First-principles data

With PBE+D3(BJ), we obtain for S$_\text{Br}$ in CdI2-type MgBr$_2$ (doped at 1 in 18, biaxially strained by -0.5% in the (0001) plane) a total magnetization of the cell of 0.999 μB and a maximum atom-resolved spin moment of 0.447 μB.

Calculations on the (110) surface of RuO$_2$ (I4$_1$/amd, #141) (slab thickness = 6.7 Å) with PW91 (remark: doubtful: it includes the strain energy of another functional's geometry) yield a specific surface energy of 1.51 J m-2.

Calculations on a 2D form of InGa$_2$Se$_3$ (Cm, #8) (N = 2 layers) with rev-vdW-DF2 (remark: doubtful) yield an ionization energy of 5.62 eV.

Calculations on the (11-20) surface of InAl$_4$P$_5$ (R3m, #160) (slab thickness = 7.8 Å) with PBE+D3 yield a calculated minimum direct band gap of 1.594 eV.

Calculations on the (11-20) surface of AuCrS2 (R-3m) (5.3 Å thick film) with PBE yield an average nearest-neighbor distance of 2.309 Å, a geometric slab thickness excluding atomic radii of 3.548 Å and a minimum atomic pair distance r$_{min}$ of 2.276 Å.

With HSE06@PBE, we obtain for a (100) film of GaAlN2 (about 10 Å thick ({11-20} on the underlying hexagonal axes), with Sb for the outermost Al) a calculated electronic band gap of 3.29 eV.

Calculations on a 2D form of InGaSe$_2$ (P-3m1, #164) (N = 3 layers) with PBE+D3(BJ) yield an energy of cleavage of 0.30 J m-2.

With r2SCAN, we obtain for Ruddlesden-Popper Ba2ZrO4 (I4/mmm) a lattice constant a of 4.197 Å, a cell length c of 13.47 Å, a crystallographic density D$_x$ of 6.017 g/cc, an average nearest-neighbor distance of 2.256 Å and an average nearest-neighbor distance for barium atoms of 2.630 Å. Experiment gives it a = 4.205, c = 13.587 Å (diffraction).